According to r2SCAN, Pd2(OH)F3 in P21 has a maximum magnetic moment on an individual atom of 1.31 μ_B, a saturation magnetization of 0.00 T and an energy gain of the FM state over the most stable alternative spin configuration of -110 meV per magnetic atom.

According to PBE, orthorhombic Li3BH4I2 in Cmc21, no. 36 has an E_form of -0.7 eV/atom.

According to r2SCAN, tetragonal AgMgSc in P4/nmm, no. 129 has an E_form of -0.2 eV/atom.

According to HSE06, RbTaWO6 in Imma has a computed Eg^dir of 4.36 eV. In experiments on RbTaWO6 (Fd-3m), the band gap is 3.8 eV (powder).

At the r2SCAN level, tetragonal Sn4Ru9Ti7 in I-4, no. 82 shows an incompressibility of 209 GPa.

At the DD-r2SCANH with spin-orbit coupling level, monoclinic RbAlSe2O8 in C2/m, no. 12 shows a DD-r²SCANH Eg(min. direct) − Eg(fundamental) of 0.30 eV.

At the r2SCAN+rVV10 level, cubic CrCuK2F6 in Fm-3m, no. 225 shows a magnetic moment per atom of 0.0 μB per atom.

According to PBE, Ru3O5F in Pmn21 has a crystallographic density Dx of 6.79 g/cc, an energy relative to competing phases of 7 meV per atom, a cohesive energy Ec of 5.19 eV/atom and a total DOS at the Fermi energy of 0.52 per eV per atom.

According to PBE, tetragonal AlOs5V2B2 in P4/mbm, no. 127 has a crystallographic density Dx of 14.65 g/cc, a cohesive energy Ec of 7.16 eV/atom and a total DOS at the Fermi energy of 0.63 per eV per atom.

At the r2SCAN+rVV10 level, LaPtTe in P63/mmc shows an E_form of -1.3 eV/atom.

According to PBE, tetragonal Ga4YLa2Cl in I4/mcm, no. 140 has an E_form of -1.0 eV/atom.

At the r2SCAN level, TiCrB2 in Amm2 shows a cell volume per atom of 9 Å3/atom.

At the r2SCAN level, monoclinic Li9BN4 in C2/c, no. 15 shows a computed Eg^dir of 2.32 eV.

At the r2SCAN+rVV10 level, orthorhombic TiCoCsO4 in Pmmn, no. 59 shows a crystallographic density Dx of 5.04 g/cc and a cohesive energy Ec of 5.51 eV/atom.

At the r2SCAN+U level, triclinic Mn2Ni3Ca2O12 in P-1, no. 2 shows a cell volume per atom of 11 Å3/atom.

According to LDA, tetragonal MnSbO4 in I41md, no. 109 has a crystallographic density Dx of 6.49 g/cc and a total DOS at the Fermi energy of 0.31 per eV per atom.

According to r2SCANh, hexagonal VK6AsTe3 in P63mc, no. 186 has a computed band gap of 1.6 eV.

At the r2SCAN level, trigonal AlScB in P-3m1, no. 164 shows a crystallographic density Dx of 3.08 g/cc, an energy relative to competing phases of 230 meV per atom, a cohesive energy Ec of 5.09 eV/atom and a total DOS at the Fermi energy of 0.64 per eV per atom.

According to r2SCAN+U, tetragonal TaFeO4 in I41md, no. 109 has an E_form of -2.6 eV/atom.

At the PBE level, Na2CrSe2 in Cmcm shows a magnetic moment per atom of 0.0 μB per atom.

At the r2SCAN level, monoclinic Mn2YSrO6 in P21/m, no. 11 shows an E_form of -2.8 eV/atom.

According to r2SCAN, orthorhombic RhYGe in Pnma, no. 62 has a current spin polarization (I_maj − I_min)/(I_maj + I_min) of 0.0 %.

According to a Pourbaix diagram (r2SCAN+rVV10, with tabulated energies of ions and oxides), Bi2O2Se in I4/mmm has a peak proportion of atoms other than oxygen and hydrogen passing into solution or the gas phase in the −0.7 to 0.7 V window at pH 1 of 100 %, a volume of oxygen-bearing solid products relative to the original volume at the maximum Pourbaix decomposition energy (pH 1, −0.7 to 0.7 V) of 0.0 and a maximum Pourbaix decomposition energy at pH 1 from −0.7 to 0.7 V of 1.02 eV/atom.

At the r2SCAN+U level, tetragonal V2MnK2O7 in P-421m, no. 113 shows a crystallographic density Dx of 2.82 g/cc and an energy relative to competing phases of -25 meV per atom.

According to diffusion Monte Carlo on cohesion (with LDA's fixed nodes, against r2SCAN), trigonal KSeO3 in P321, no. 150 has a diffusion Monte Carlo correction to the cohesive energy of -0.13 eV/atom.

At the PBE level, hexagonal BaTe3 in P63/mmc, no. 194 shows a crystallographic density Dx of 6.36 g/cc, an energy relative to competing phases of 214 meV per atom, a cohesive energy Ec of 2.98 eV/atom and a total DOS at the Fermi energy of 0.84 per eV per atom.

According to PBE, orthorhombic CsPO3 in Pnma, no. 62 has a cell volume per atom of 21 Å3/atom.

According to r2SCAN, trigonal Cu2Rh4P3 in P-3m1, no. 164 has a crystallographic density Dx of 8.48 g/cc, an energy relative to competing phases of 110 meV per atom, a cohesive energy Ec of 4.93 eV/atom and a total DOS at the Fermi energy of 0.64 per eV per atom.

At the r2SCAN level, orthorhombic UEu2LaN4 in Fmm2, no. 42 shows a maximum magnetic moment on an individual atom of 6.51 μ_B, a saturation magnetization of 1.30 T, a modulus of the electron spin polarization P(EF) of 82 % and an energy gain of the FM state over the most stable alternative spin configuration of 8 meV per magnetic atom.

According to HSE06, KPbCl3 in Pm-3m has a computed band gap of 2.7 eV.

At the PBE level, cubic Ir3Ge7 in Im-3m, no. 229 shows a magnetic moment per atom of 0.0 μB per atom.

According to r2SCAN, Ca2TiReO6 in P21/c has a cell volume per atom of 11 Å3/atom.